With DFT-LDA, we obtain for Be2Mg2SeTe3 [P-4m2, tetragonal] (on the lattice of Be2Mg2STe3) a theoretical E_g of 1.82 eV.

Calculations on PbSiP2 [I-42d, tetragonal] (on the lattice of CdSiP2) with HSE yield a theoretical E_g of 0.00 eV.

With HSE, we obtain for HfTaPt10 [C2/m, monoclinic] (-3% biaxial strain in the (001) plane, other dimensions held) a theoretical E_g of 0.00 eV.

With GGA-PBEsol, we obtain for Rb2MgThSe4 [P2/m, monoclinic] a formation energy from the elements of -1.44 eV per atom.

Calculations on KOsF6 [R-3m] with HSE12 yield a cell volume per atom of 16.2 Å³ per atom. Experiment gives KOsF6 (R-3) a volume of 15.14 Å³/atom (diffraction).

Calculations on Zn2Al3InO8 [R-3m, rhombohedral] with r²SCAN+D3(BJ)-ATM (remark: without LO-TO splitting) yield a highest phonon wavenumber at q = 0 (without LO–TO splitting) of 721 cm⁻¹.

With PET-OMat-S+D3(BJ) (machine-learned potential), we obtain for ZrTeS4 [P2/m, monoclinic] a bulk modulus K of 34 GPa.

With r²SCAN, we obtain for GaAlNP [Pmc21, orthorhombic] (at 6 GPa) a maximum distance from Al to its first-shell neighbors of 1.876 Å and a ΔV/V_0 of -4.225 %.